1. PrH2 (Fm-3m): the Hubbard-I limit (on PBEsol, with multiplets scaled to measurement) valency of the f-element ion within the Hubbard-I approximation 3, Hubbard-I excitation energy for fⁿ → fⁿ⁺¹ + valence-band hole 2.6 eV
2. triclinic AgCuZn$_2$Au$_2$Si$_2$Te$_8$ (P1, #1): strained cells' levels (r²SCAN, without spin-orbit coupling) valence-band deformation potential 2.5 eV